DFT results

| formula | space group | case | functional | remark | result | experimental value |
|---|---|---|---|---|---|---|
| HgTlCl3 | Pnma, no. 62 | - | HSE06 hybrid DFT | - | calculated VBM–CBM gap 3.45 eV | band gap 2.74 eV (single crystal, 292 K, optical absorption edge) |
| hexagonal 4H-SiC grown at T = 2200 °C (anion share 0.9) and doped to 10^20.5 cm⁻³ with aluminum and to 10^19.8 cm⁻³ with germanium | - | - | VASP (PBEsol with hybrid band edges) | in holes, at the solubility limit | common logarithm of the doping limit per cubic centimetre 18.02 | - |
| silicon doped with aluminum to 1×10¹⁵ cm⁻³ under a strain of +0.33% | - | - | VASP (r2SCAN) | - | dopant binding energy EB 41.0 meV; root-mean-square radius 2.64 nm; freeze-out temperature 77.1 K | - |
| BeK4P2 | R-3m, no. 166 | - | r2SCAN+rVV10 | - | D_calc 1.71 g cm⁻³; energy above the lowest-energy combination of other phases -66 meV atom⁻¹; cohesive energy (E_coh) 2.61 eV per atom | - |
| Al2SeS2 | I41md, no. 109 | - | HSE06 hybrid DFT | - | calculated Eg^dir 3.93 eV | - |
| In3Ir4GeB2 | C2, no. 5 | - | r2SCAN meta-GGA | - | V/N 15.5 Å³/atom | - |
| Si: silicon with 3 P added and 4 Si removed, in charge state +1, structure 6c9660 | - | - | Our DFT code (PBEsol) | - | energy relative to the starting structure -0.31 eV | - |
| La2SbO2 | I4/mmm | - | r2SCAN meta-GGA | - | V/N 23.1 Å³/atom | - |
| Ga2SeS | R3m, no. 160 | - | HSE06+D3 | - | enthalpy of formation -0.71 eV per atom | - |
| Heusler GaZrNi2 | Fm-3m, no. 225 | (110) surface plane, non-spin-polarized | DFT (PBE) | - | E_vac − EF 3.86 eV | - |
| Ti2CO2 | P-3m1, no. 164 | - | r2SCAN+rVV10 | - | enthalpy of formation -2.29 eV per atom | - |
| FePS | P21/c, no. 14 | - | r2SCAN meta-GGA | - | V/N 13.2 Å³/atom | - |
| Nb2PdSe6 | C2/m, no. 12 | neutral vacancy on the Se sublattice (V_Se) | r2SCAN+rVV10 | - | change in total supercell magnetisation on introducing a vacancy 0.00 μ_B | - |
| NiYSi | Pnma, no. 62 | - | DFT (PBE) | - | total magnetic moment per atom 0.00 Bohr magnetons per atom | - |
| ZnMg3O4 | P4/mmm, no. 123 | - | r2SCAN meta-GGA | - | V/N 9.4 Å³/atom | - |
| AlBe4LiN4 | P2/m, no. 10 | - | HSE06 hybrid DFT | - | calculated VBM–CBM gap 5.58 eV | - |
| MoBa2LiO6 | Fm-3m, no. 225 | - | r2SCAN+U | - | total magnetic moment per atom 0.10 Bohr magnetons per atom | - |
| SnS (dopant: Tl, doping density: 10^19/cm³, growth: 430 °C at anion share 0.5) | - | - | HSE (33% exact exchange) defect energies in mass action | - | log10 of the hole concentration in cm⁻³ 19.01; log₁₀ of the concentration of compensating charges in cm⁻³ 15.4 | - |
| boron-doped silicon with a dopant concentration of 10^20 cm⁻³, grown at 900 °C under a hydrogen partial pressure of 10^−2.5 bar and subsequently annealed at 400 °C | - | - | Our DFT code (r2SCAN) | an upper limit | log₁₀ of the concentration of compensating charges in cm⁻³ 12 | - |
| HgAs2O3 | P6/mmm, no. 191 | - | r2SCAN+rVV10 | - | D_calc 5.11 g cm⁻³; energy above the lowest-energy combination of other phases 171 meV atom⁻¹; cohesive energy (E_coh) 3.48 eV per atom | - |
| AlPtRh3Mg4 | I4mm, no. 107 | (001) surface plane | RPBE | - | H adsorption energy (RPBE) -0.12 eV; CO adsorption energy (RPBE) -0.31 eV; ΔE_H* − ΔE_CO* from RPBE 0.19 eV | - |
| Ti3In2Sc2N4 | R-3m, no. 166 | - | r2SCAN meta-GGA | - | D_calc 5.97 g cm⁻³; energy above the lowest-energy combination of other phases 61 meV atom⁻¹; cohesive energy (E_coh) 5.73 eV per atom; DOS at EF 0.43 per eV per atom | - |
| TiLiON | P-3m1, no. 164 | - | HSE06 hybrid DFT | - | calculated Eg^dir 3.05 eV | - |
| Mg2SiO4 | Fddd, no. 70 | - | r2SCAN meta-GGA | - | V/N 10.4 Å³/atom | Mg2SiO4 (Pnma): volume 10.37 Å³/atom (295 K, diffraction) |
| CuReZrHf | F-43m, no. 216 | - | r2SCAN+rVV10 | - | enthalpy of formation -0.26 eV per atom | - |
| C15 LaPt2 | Fd-3m | (110) surface | DFT (PBE) | - | E_vac − EF 3.03 eV | - |
| inverse perovskite PbBa3O | - | (100) surface plane | r2SCAN+rVV10 | - | surface energy σ 0.74 J/m^2 | - |
| Zn2CaN2 | P-3m1, no. 164 | - | r2SCAN meta-GGA | - | D_calc 5.39 g cm⁻³; energy above the lowest-energy combination of other phases -96 meV atom⁻¹; cohesive energy (E_coh) 3.47 eV per atom | - |
| Lu2CCl2 | R-3m | - | HSE06 hybrid DFT | - | calculated VBM–CBM gap 1.70 eV | - |
| ZnCs2O2 | Ibam, no. 72 | - | r2SCAN meta-GGA | - | energy above the lowest-energy combination of other phases 33 meV atom⁻¹ | - |
| CsIr2Ge2 | I4/mmm | - | r2SCAN meta-GGA | - | total magnetic moment per atom 0.00 Bohr magnetons per atom | - |
| Ir3BaB2 | P6/mmm, no. 191 | - | r2SCAN meta-GGA | - | enthalpy of formation -0.44 eV per atom | - |